compound  space group  case  functional  remark  result  measured
Mo4S3Se2Te3  #6  neutral molybdenum-site vacancy (V_Mo) (next to 4 S and 2 Te), cell size N_atoms = 24  ωB97X  -  calculated largest spacing between adjacent energy levels near the Fermi level 4.811 eV; calculated HOMO-LUMO energy gap ΔEHL 4.811 eV  -
BaThP2O8  #15  neutral oxygen-site vacancy (V_O) (site 2 of 4), 48-atom supercell, elemental reference states  DFT (r2SCAN)  -  E_f 5.05 eV  -
In2AsSb  #26  -  TM  doubtful: it includes the strain energy of another functional's geometry  enthalpy of formation -0.08 eV/atom  -
molybdenum diphosphide  #36  (100) surface, d_slab = 4.7 Å  HISS  doubtful: it includes the strain energy of another functional's geometry  surface energy γ 2.74 J/m²  -
FePt4Zn  #123  -  DFT-PBEsol  -  elastic stiffness constant C13 187.0 GPa; elastic stiffness constant C33 316.7 GPa; elastic stiffness constant C44 96.82 GPa; largest on-site spin moment 2.969 Bohr magnetons; Hill-averaged Poisson ratio 0.336; speed of sound (longitudinal, polycrystalline) 4.501 km/s  -
HfPtZn  #189  -  hybrid DFT (HSE06)  -  bulk elastic modulus 164 GPa  -
CsFeGaF6  #149  neutral oxygen interstitial (O_i), cell size N_atoms = 27  CAM-B3LYP  doubtful  calculated largest spacing between adjacent energy levels near the Fermi level 2.420 eV  -
Sb2SeTe2  #62  neutral selenium self-interstitial (Se_i), cell size N_atoms = 40  hybrid DFT (HSE06)  doubtful  calculated largest spacing between adjacent energy levels near the Fermi level 0.663 eV; calculated HOMO-LUMO energy gap ΔEHL 0.663 eV  undoped Sb2SeTe2 (alloy, R-3m): band gap 0.42 eV (98 K, FTIR)
Nb3MoIr6Co6  #44  -  DFT-PBEsol  -  atomic volume 13.2 Å3/atom  -
FeIr2Rh  #139  -  DFT-PBEsol  -  minimum optical phonon frequency ω_min at the Γ point (imaginary modes negative) 143.7 cm-1  -
LiCa2NSe  #123  -  PBEsol+D3(BJ)  -  calculated largest spacing between adjacent energy levels near the Fermi level 0.827 eV; calculated HOMO-LUMO energy gap ΔEHL 0.827 eV  -
lithium tetraiodogallate  #82  neutral lithium-site vacancy (V_Li), 48-atom supercell, elemental reference states  hybrid DFT (HSE06)  doubtful: it includes the strain energy of another functional's geometry  E_f 3.94 eV  -